Computed values

When Al4Te2SeS [P3m1] (+3% biaxial strain in the (0001) plane) is calculated with PBE+D3(BJ), the mean atomic volume is 27.7 Å3/atom. We ran PET-OMat-S (machine-learned potential) on tetragonal CdO2Pb [#123] and found that its mean atomic volume is 16.0 Å3/atom. We ran PBEsol on rhombohedral OSe3Zn4 [#160] (remark: without LO-TO splitting) and found that its highest Γ-point phonon frequency is 499 cm^-1. In experiments on MoSe4W (alloy, P63/mmc), the smallest direct gap is 1.56 eV (optical absorption at room temperature). When orthorhombic MoSe4W [#51] is calculated with PBE, the calculated minimum direct energy gap is 1.081 eV. We ran SevenNet-l3i5 (machine-learned potential) on orthorhombic NbSi4Ti [#22] (-1.6% uniaxial deformation along [100]) and found that its mean atomic volume is 14.4 Å3/atom. When tetragonal Br6CaCs2Sn [#123] (at a pressure of 1 GPa) is calculated with rev-vdW-DF2, the calculated minimum direct energy gap is 1.126 eV. When cubic ZrN (zirconium nitride) [#225] (lattice fixed to that of NbN) is calculated with LDA (VWN), the electronic density of states near the Fermi level (within about 0.2 eV) is 0.286 states/eV per atom. We ran PBE+D3(BJ) on rhombohedral GaInSe2 [#160] (biaxially strained by +2% in the (0001) plane) (remark: without LO-TO splitting) and found that its highest Γ-point phonon frequency is 254 cm^-1. We ran MACE-MPA-0 (machine-learned potential) on orthorhombic ScNbO4 (scandium niobate) [#65] (-0.75% uniaxial deformation along [100]) and found that its strain energy is 0.844 meV atom⁻¹ and its uniaxial stress σ (positive in tension) is -2.925 GPa. When RuPdGe2 [P21] (+1.2% biaxial strain in the (001) plane) is calculated with PBE, the lattice parameter a is 4.950 Å, the unit cell dimension b is 5.003 Å, the length of lattice vector c is 4.920 Å, the mass density is 9.617 g/cm³, the average distance from each atom to its closest neighbor is 2.510 Å and the shortest bond length from Pd to its first coordination sphere is 2.540 Å. We ran PBEsol on tetragonal Ba2O6TiZr [#99] (biaxially strained by -3% in the (001) plane) and found that its strain energy is 28.00 meV atom⁻¹ and its half-trace of the in-plane stress tensor (compression negative) is -10.77 GPa. We ran PBEsol on trigonal AsIn4Sb3 [#156] (lattice fixed to that of Ga4Sb3As) and found that its calculated electronic band gap is 0.00 eV. When rhombohedral AgLiNb2O6 [#146] is calculated with PBEsol, the ΔHf is -2.25 eV atom⁻¹. We ran vdW-DF-C09 on K2CoTiO4 [Pmm2] (remark: doubtful) and found that its electronic density of states near the Fermi level (within about 0.2 eV) is 0.187 states/eV per atom and its highest spin moment of any atom is 0.084 Bohr magnetons. When tetragonal La2MgO4 [#139] (+2.4% uniaxial deformation along [110], cell otherwise fixed) is calculated with PBE, the CBM effective mass is 0.58 m₀. When B3P2As [I-4m2] (-1% uniaxial strain along [100]) is calculated with PBEsol (remark: without LO-TO splitting), the highest Γ-point phonon frequency is 789 cm^-1. We ran PET-OMAD-S (machine-learned potential) on wurtzite SiGe [P63mc] (-3% uniaxial strain along [11-20]) and found that its mean atomic volume is 20.8 Å3/atom. When MnFe6Co [I4/mmm] is calculated with r2SCAN+rVV10, the net magnetic moment μ is 2.65 μB per atom. We ran PBE on tetragonal Cr2O6V [#136] and found that its highest spin moment of any atom is 2.153 Bohr magnetons. We ran PBE on Zn4Se2STe [Pm] and found that its orientationally averaged effective hole mass (harmonic average) is 0.247 m₀. When tetragonal SiSmZn [#129] is calculated with MACE-MPA-0 (machine-learned potential), the ΔHf is -0.55 eV atom⁻¹. When orthorhombic MoSe8W3 [#25] (+1.6% uniaxial deformation along [100]) is calculated with SCAN, the orientationally averaged effective hole mass (harmonic average) is 0.872 m₀. We ran PBEsol on LuSeF [R-3m] and found that its ΔHf is -2.76 eV atom⁻¹. When ScMnC2 [R-3m] is calculated with SevenNet-0 (machine-learned potential) (remark: doubtful: it relaxed to a cell whose proportions differ from the given one's by over 8%), the Hill shear modulus is 76.78 GPa, the VRH Young's modulus is 205.1 GPa, the single-crystal elastic constant C11 is 315.8 GPa, the single-crystal elastic constant C12 is 178.9 GPa, the single-crystal elastic constant C13 is 162.3 GPa and the single-crystal elastic constant C33 is 250.3 GPa. When WMoSSe3 [P3m1] (-3% biaxial strain in the (0001) plane) is calculated with PBE+D3(BJ), the CBM effective mass is 0.47 m₀. As measured, MnS (F-43m) has a volume of 21.95 Å³/atom (diffraction). We ran PBE on hexagonal MnS (manganese sulfide) [#194] and found that its mean atomic volume is 16.1 Å3/atom. When hexagonal Au3Cu3Sn2 [#187] (biaxially strained by +2% in the (0001) plane) is calculated with PBE, the mean atomic volume is 17.9 Å3/atom. We ran PET-OMAD-S (machine-learned potential) on orthorhombic AsIn6P2Sb3 [#25] and found that its incompressibility is 49 GPa. We ran PET-OMat-S (machine-learned potential) on monoclinic Cl2CuFV [#12] (at a pressure of 6 GPa) and found that its mean atomic volume is 17.0 Å3/atom. We ran PBEsol on orthorhombic CoNiPt2 [#65] (biaxially strained by -1% in the (010) plane) and found that its mean atomic volume is 12.8 Å3/atom. When cubic Gd4Rh7Sb6 [#229] is calculated with PBE+U, the net magnetic moment μ is 0.00 μB per atom. We ran r²SCAN on orthorhombic OsSe2 (osmium diselenide) [#58] and found that its Debye temperature from elastic constants is 390.5 K.